PBEsol gives Au5CuSn6(1 0 0) (#12) (13.2 Å thick) an average nearest-neighbor distance ⟨dNN⟩ of 2.729 Å, a slab thickness between the outermost nuclei of 11.66 Å and a minimum atomic pair distance r_min of 2.608 Å. MACE-MPA-0 (machine-learned potential) gives a neutral vacant Ge site (site 1 of 4) in ordered Si0.5Ge0.5 (#156) (32-site supercell, μ_Ge at the Ge-rich limit) a ΔEf of 2.72 eV. MS2 gives the (11-20) surface of CaGa2As2 (R-3m) (4.0 Å film) a CBM depth below vacuum of 2.98 eV. RPBE predicts that WP2(1 0 0) (#12) (7.4 Å thick) (remark: doubtful: it includes the strain energy of another functional's geometry) has a surface energy per unit area of 1.35 J/m². PBEsol predicts that TiSnSi8C10 (#160) has a bulk modulus B of 203 GPa. PBEsol predicts that CeGa2Al2 (#139) (remark: doubtful) has a density of states N(E) averaged over approximately EF ± 0.2 eV of 1.406 states/eV per atom and a degree of spin polarisation around EF of 59.01 %. r2SCAN gives InCl(1 0 0) (#63) (6.4 Å thick) a calculated min. direct gap of 2.158 eV. r2SCAN predicts that HfW2ZrSi4 (#6) has a formation energy from the elements of -0.38 eV atom⁻¹. PBE gives a neutral vacant S site in SnS2 (#227) (calculated in a cell of 24 atoms) an average outward relaxation of the first-neighbor shell around the defect of 0.106 Å and a max. displacement of host atoms of 0.451 Å. PBE gives monoclinic HfO2(0 1 0) (7.8 Å thick) a calculated band-gap energy of 1.80 eV. As measured, bulk HfO2 (monoclinic, P21/c) has a band gap of 6.0 eV (approximate). HSE06@PBE gives a two-dimensional (2D) nanosheet of ordered W0.5Mo0.5O3 (#31) (2 monolayers) a CBM depth below vacuum of 7.15 eV. SCAN gives cubic GaAs(1 1 0) (8.1 Å thick) an ionisation energy of 5.20 eV. Experimentally, it has an ionisation energy of 5.47 eV ((110) face, 300 K, photoelectric threshold). LDA gives GeBiSbTe4 (#12) a density of states N(E) averaged over approximately EF ± 0.4 eV of 0.442 states/eV per atom. PET-OMat-S (machine-learned potential) gives a neutral vacant P site (next to 3 Mo and 3 Ta) in TaWMoP3 (#156) (24-atom cell, chemical potentials of the pure elements) a ΔEf of 3.43 eV. MACE-MPA-0 (machine-learned potential) predicts that S on the Se site (site 1 of 4) in NbW2MoSe8 (#25) (1 out of 16) (remark: doubtful: it includes the strain energy of another functional's geometry) has a substitution energy E_sub of -0.26 eV. PBE+D3(BJ) predicts that In3GaSe2S2 (#156) has a directional harmonic mean hole mass ⟨1/mh*⟩⁻¹ of 0.197 mₑ and an In2SeS–Ga2SeS mixing energy (P-6m2 endmembers as reference) of 23.40 meV atom⁻¹. SevenNet-0 (machine-learned potential) predicts that YScN2 (#156) has an elastic constant C44 of 103.4 GPa. LDA predicts that Ge substituting for B (site 3 of 5) in GaB5P3As3 (P3m1) (1 in 15) (remark: doubtful: it includes the strain energy of another functional's geometry) has a substitution energy E_sub of 1.55 eV. PBE predicts that the (0001) surface of SnO2 (P3121) (12.5 Å film) has an ionisation energy of 7.42 eV. In experiments on SnO2 (rutile, P42/mnm), the ionisation energy is 8.5 eV. revPBE gives body-centered cubic K(1 1 1) (7.6 Å thick) (remark: doubtful: the k-mesh, or the interpolation on it, may be too coarse) a density of states N(E) averaged over approximately EF ± 0.2 eV of 0.777 states/eV per atom. PBEsol gives Zn2PI (#156) (remark: doubtful) a static εr of 11.3. PBE+D3(BJ) predicts that a two-dimensional (2D) nanosheet of ordered Hf0.5Zr0.5S2 (#12) (3 monolayers) has a CBM depth below vacuum of 5.33 eV. PBE gives Sn on the Sc site in ScGaO3 (#148) (1 out of 8) a calculated maximum gap around the Fermi energy of 2.521 eV and a calculated energy gap between occupied and unoccupied states of 0.000 eV. LDA predicts that a slab model of the (001) surface of NiSi (thickness ~8 Å, Al replacing the outermost Si atoms) has a work function φ of 4.01 eV.